Simulation summary

PBE+D3(BJ) gives a (11-20) slab of Cd2SSe (P3m1) (8.6 Å thick film) a VBM depth below vacuum of 5.98 eV.
PBE gives a (11-20) slab of Al2NP (P3m1) (7.0 Å thick film) a VBM depth below vacuum of 5.32 eV.
HSE06 predicts that a (010) slab of hafnium zirconate (P2_1/m) (3.6 Å thick film) has a VBM depth below vacuum of 7.11 eV.
HSE06@PBE gives the (101) surface of TlGaTe2 (I4/mcm) (5.3 Å film) a VBM depth below vacuum of 5.11 eV.
Experiment gives In2O3 (Ia-3) an ionisation energy of 8.15 eV. HSE06@PBE gives a (10-11) slab of corundum-type diindium trioxide (4.6 Å thick film) a VBM depth below vacuum of 7.16 eV.
PBEsol gives a (11-20) slab of InGa4P3As2 (R3m) (4.0 Å thick film) a VBM depth below vacuum of 5.41 eV.
PBE+D3(BJ) gives a (110) slab of germanium (H-terminated 12.1 Å slab) a VBM depth below vacuum of 4.34 eV.
RPBE predicts that the (010) surface of Pb6S5Se (C2/m) (12.6 Å film) has a VBM depth below vacuum of 4.33 eV.
When PbS (Fm-3m) is measured, the ionisation energy is 5 eV (photoemission threshold). PBE gives a (110) slab of galena (lead monosulfide) (4.2 Å thick film) a VBM depth below vacuum of 4.83 eV.
rev-vdW-DF2 gives a two-dimensional (2D) nanosheet of Sn4S3Se5 (Pm) (2-layer) (remark: doubtful) a VBM depth below vacuum of 6.13 eV.
HSE06@PBE predicts that a sheet of WMoTe4 (Pmma) (1 layer) has a VBM depth below vacuum of 4.87 eV.
PBE0@PBE predicts that a film with its surfaces parallel to the (110) planes of silicon(IV) oxide (thickness: approx. 12 Å) has a VBM depth below vacuum of 9.59 eV.
PBE gives a (010) slab of Mg3ZnO4 (C2/m) (4.5 Å thick film) a VBM depth below vacuum of 4.28 eV.
HSE06@PBE predicts that a (001) slab of elemental silicon (H-terminated 5.4 Å slab) has a VBM depth below vacuum of 5.80 eV.
HSE06 predicts that a sheet of ε-InSe (P-6m2) (2 layers) has a VBM depth below vacuum of 6.05 eV.
HSE06@PBE predicts that a (110) slab of InGa2P3 (Cmc2_1) (3.9 Å thick film) has a VBM depth below vacuum of 6.14 eV.
PBE gives a (010) slab of Lu2Sc3N5 (Immm) (4.6 Å thick film) a VBM depth below vacuum of 3.18 eV.
vdW-DF-cx gives a (110) slab of GeSiO4 (C222_1) (5.1 Å thick film) a VBM depth below vacuum of 8.53 eV.
LDA gives a (11-20) slab of InAl2BP4 (P3m1) (3.8 Å thick film) a VBM depth below vacuum of 5.30 eV.
r2SCAN+D3(BJ) predicts that the (10-11) surface of ilmenite-type LiNbO3 (R-3) (8.7 Å film) has a VBM depth below vacuum of 7.62 eV.
HSE06@PBE gives the (100) surface of Zn6SeTe5 (C2) (12.7 Å film) a VBM depth below vacuum of 5.70 eV.
In the lab, GeSe (orthorhombic (GeS-type, Pnma)) shows an ionisation energy of 5.47 eV (photoemission). PBEsol predicts that the (11-20) surface of rhombohedral GeSe (R3m) (7.8 Å film) has a VBM depth below vacuum of 4.84 eV.
PBE gives a film with its surfaces parallel to the (010) planes of zirconium(IV) oxide (thickness ~8 Å, W replacing the outermost Zr atoms) a VBM depth below vacuum of 5.54 eV.
PBE0@PBE gives a (11-20) slab of In2AlP2As (P3m1) (4.2 Å thick film) a VBM depth below vacuum of 6.27 eV.